First-principles data

Crystal	Symmetry	Case	Theory	Remark	Cell volume per atom [A^3/atom]	measured
tetragonal MoPd₄	I4/m	-	DFT (LDA)	-	14.2	-
rhombohedral HgZn₄STe₄	R3m	[11̄00] axis strained uniaxially by +1%	r2SCAN+D3(BJ)	-	27.6	-
Ti3Zn2Sn	P4/mmm	-	hybrid DFT (HSE06)	-	16.6	-
LiNbO3-type ZnSnO3	R3c	+1% biaxial strain in the (11-20) plane	PET-OMAD-S+D3(BJ) (machine-learned potential)	-	11.2	-
CsKH2S2	Pm	+2% biaxial strain in the (100) plane	optB88-vdW	-	27.3	-
AuBiOSe	P4/nmm	-	MACE-MPA-0+D3(BJ) (machine-learned potential)	-	18.8	-
cubic gallium arsenide	-	-	PET-MAD-S 1.6+D3(BJ) (machine-learned potential)	-	22.4	volume 22.59 Å³/atom (diffraction)
Hf2SnS4TeSe	Cm	-	DFT (LDA)	-	23.9	-
tetragonal ScAg₂Ga₂	I4/mmm	-	mBEEF	doubtful: it relaxed to a cell whose proportions differ from the given one's by over 8%	18.5	-
α-As2Te3	C2/m	-1.5% uniaxial strain along [001]	rVV10	-	30.2	unstrained As2Te3 (C2/m): volume 28.45 Å³/atom (diffraction)
rhombohedral ordered ZnS₀.₈Se₀.₂	R3m	-	Stillinger-Weber (force field)	-	20.4	-
scheelite-type hafnium silicate	I4₁/a	-	MACE-MPA-0 (machine-learned potential)	-	9.9	HfSiO4 (I41/amd): volume 10.73 Å³/atom (diffraction)
tetragonal In₂GeTe	I4̄2d	-	SG4	-	32.1	-
rhombohedral SrAu₄P₂	R3̄m	-	DFT-PBEsol	-	19.2	-
Cd4HgZnTe6	P3m1	-	DFT-PBEsol	-	33.2	-
Nb3Zn2In	P4/mmm	-	DFT-PBEsol	-	16.6	-